Crystal, Space group, Functional, Remark, Result, measured
Sc3Zr3In2, "R-3m, rhombohedral", r2SCAN, the magnetic order is undecided, highest magnetic moment on any atom 0.39 Bohr magnetons; saturation magnetic polarisation J_s 0.00 T; spin polarization ratio at the Fermi energy (absolute value) 0.00 %; energy by which FM order is favored over the best competing order -3 meV per magnetic atom, -
Tl2V3HS6, "P63/mcm, hexagonal", r2SCAN+rVV10, -, highest magnetic moment on any atom 0.76 Bohr magnetons; saturation magnetic polarisation J_s 0.00 T; spin polarization ratio at the Fermi energy (absolute value) 0.00 %; energy by which FM order is favored over the best competing order -22.7 meV per magnetic atom, -
V5S8, P3m1, r2SCAN, -, highest magnetic moment on any atom 1.76 Bohr magnetons; saturation magnetic polarisation J_s 0.00 T; spin polarization ratio at the Fermi energy (absolute value) 0.00 %; energy by which FM order is favored over the best competing order -27 meV per magnetic atom, "V5S8 (C2/m): ordered moment 1.5 μB (for V, neutron diffraction)"
KSc2NbS4, "P2/c, monoclinic", r2SCAN, -, highest magnetic moment on any atom 1.03 Bohr magnetons; saturation magnetic polarisation J_s 0.00 T; spin polarization ratio at the Fermi energy (absolute value) 0.00 %; energy by which FM order is favored over the best competing order -143 meV per magnetic atom, -
Co2ZnGa, "I4/mmm, tetragonal", r2SCAN, -, highest magnetic moment on any atom 1.19 Bohr magnetons; saturation magnetic polarisation J_s 0.00 T; spin polarization ratio at the Fermi energy (absolute value) 0.00 %; energy by which FM order is favored over the best competing order -35 meV per magnetic atom, -
CoGeSb, "P21/c, monoclinic", r2SCAN, the magnetic order is undecided, highest magnetic moment on any atom 0.62 Bohr magnetons; saturation magnetic polarisation J_s 0.00 T; spin polarization ratio at the Fermi energy (absolute value) 0.00 %; energy by which FM order is favored over the best competing order -2 meV per magnetic atom, -
β-manganese monosulfide, "F-43m, cubic", HSE06, -, highest magnetic moment on any atom 4.30 Bohr magnetons; saturation magnetic polarisation J_s 0.00 T; energy by which FM order is favored over the best competing order -120 meV per magnetic atom, "ordered moment 5 μB (β, for Mn, 4.7 K)"
NaO3 (sodium ozonide), "Pcca, orthorhombic", r2SCAN+rVV10, -, highest magnetic moment on any atom 0.30 Bohr magnetons; saturation magnetic polarisation J_s 0.00 T; energy by which FM order is favored over the best competing order -1 meV per magnetic atom, -